Computed values

When CuFeCl4 (space group P-42c) is calculated with PBE, the maximum on-site magnetic moment is 3.53 Bohr magnetons, the net magnetization is 0.00 T and the energy by which FM order is favored over the best competing order is -18 meV per magnetic atom.
We ran r2SCAN on Fe2CrSe4 (space group P-1) and found that its maximum on-site magnetic moment is 3.42 Bohr magnetons, its net magnetization is 0.00 T and its energy by which FM order is favored over the best competing order is -67 meV per magnetic atom.
We ran r2SCAN+D4 on dolerophanite (Cu2O(SO4)) and found that its maximum on-site magnetic moment is 0.64 Bohr magnetons, its net magnetization is 0.00 T and its energy by which FM order is favored over the best competing order is -8 meV per magnetic atom. As measured, it has an ordered moment of 0.86 μB (monoclinic dolerophanite, for Cu, 1.5 K, neutron powder diffraction). As measured, CuS0.5O2.5 (alloy, C2/m) has a saturation moment per atom of 0.0575 μB (along b, 1.5 K, neutron diffraction).
We ran r2SCAN+U on Rb2Mn3F6 (space group R-3m) (remark: the magnetic order is undecided) and found that its maximum on-site magnetic moment is 4.59 Bohr magnetons, its net magnetization is 0.00 T and its energy by which FM order is favored over the best competing order is -92 meV per magnetic atom.
We ran r2SCAN on Fe2CoNi (space group Pm-3m) and found that its maximum on-site magnetic moment is 3.10 Bohr magnetons, its net magnetization is 2.20 T, its magnitude of the spin polarisation of the Fermi-level density of states is 75 % and its energy by which FM order is favored over the best competing order is 173 meV per magnetic atom.
When Fe3O4Br (space group Cc) is calculated with PBE, the maximum on-site magnetic moment is 3.03 Bohr magnetons and the net magnetization is 0.00 T.
We ran r2SCAN+U on Co2Mn3O8 (space group C2/m) and found that its maximum on-site magnetic moment is 2.81 Bohr magnetons, its net magnetization is 0.26 T and its energy by which FM order is favored over the best competing order is -0.6 meV per magnetic atom.
We ran PBE+U on Ra2FeTaO6 (space group P4/mmm) and found that its maximum on-site magnetic moment is 3.67 Bohr magnetons, its net magnetization is 0.00 T and its energy by which FM order is favored over the best competing order is -307 meV per magnetic atom.